Calculations on BaSr₂Sn₃O₉ in C2 with DFT-r2SCAN yield a volume of 13.6 Å³ per atom. With DFT-r2SCAN, we obtain for CaPdAuGe in P4/nmm a volume of 20.1 Å³ per atom. Calculations on Ca₂Rh₅AlB₂ in P4/mbm with DFT-r2SCAN yield a volume of 13.8 Å³ per atom. With r2SCAN+U, we obtain for orthorhombic NdCoO₃ a volume of 10.8 Å³ per atom. Experimentally, NdCoO3 (Pm-3m) has a volume of 10.72 Å³/atom (diffraction). With r2SCAN+rVV10, we obtain for Fe₄Te₃Se in P1 a volume of 24.0 Å³ per atom. Calculations on CsRbAuI in R3m with r2SCAN+rVV10 yield a volume of 47.2 Å³ per atom. With DFT-r2SCAN, we obtain for MnRuIrSn in F-43m a volume of 15.2 Å³ per atom. With DFT-r2SCAN, we obtain for CoIrGa₂ in P4/mmm a volume of 12.8 Å³ per atom. With DFT-r2SCAN, we obtain for Ti3Ni2Pt in P2/m a volume of 14.1 Å³ per atom. Calculations on Ce3PuO8 in Cmmm with DFT-r2SCAN yield a volume of 13.3 Å³ per atom. With r2SCAN+rVV10, we obtain for cubic RuO₄ a volume of 14.3 Å³ per atom. Calculations on VPtB in Cmcm with DFT-r2SCAN yield a volume of 11.2 Å³ per atom.